Simulation summary

DFT-LDA predicts that LaYC4 (space group P4/mmm) (1 + 1 superlattice) has an average volume per atom of 14.7 Å^3/atom. When Hf2Ge (I4/mcm) is measured, a = 6.58, c = 5.37 Å (CuAl2 type). r²SCAN gives tetragonal Hf2Ge (space group I4/mcm) a unit-cell parameter a of 6.595 Å, a unit-cell parameter c of 5.268 Å, a density ρ of 12.46 g/cm³, a mean nearest-neighbour (NN) spacing of 2.758 Å and a mean Ge–neighbor distance (10 nearest neighbors) of 2.783 Å. PET-OMat-S (machine-learned potential) gives cubic YCu4In (space group F-43m) an average volume per atom of 15.8 Å^3/atom. r²SCAN predicts that trigonal ordered BaAl0.5Ga0.5SnH (space group P3m1) (periodic 1/1 multilayer) has an E_f of -0.62 eV/atom. SevenNet-l3i5 (machine-learned potential) gives SrRhNiBiSb (space group P4/nmm) (1 + 1 superlattice) an average volume per atom of 22.8 Å^3/atom. BEEF-vdW gives Ti6AgAu (space group F4132) (2 + 2 superlattice) an E_f of -0.11 eV/atom. r²SCAN predicts that MgAs2 (space group I4122) has a bulk modulus B0 of 43 GPa. r²SCAN+rVV10 gives tetragonal YZnAsO (space group P4/nmm) an optical transition energy (median) of 4.509 eV. Experiment gives VPt2 (Immm) a volume of 14.39 Å³/atom (diffraction). GGA-PBEsol gives MoPt2-type VPt2 (space group Immm) an average volume per atom of 14.2 Å^3/atom. r²SCAN predicts that Gd2NiZn3 (space group Pmm2) has a net spin moment of 2.48 μB per atom. HSE gives hexagonal Hf6FeSe2 (space group P-62m) a density of states within about 0.4 eV of the Fermi energy of 0.408 states/eV per atom. GGA-PBEsol gives orthorhombic CrW3 (space group Immm) a density of states within about 0.4 eV of the Fermi energy of 0.597 states/eV per atom.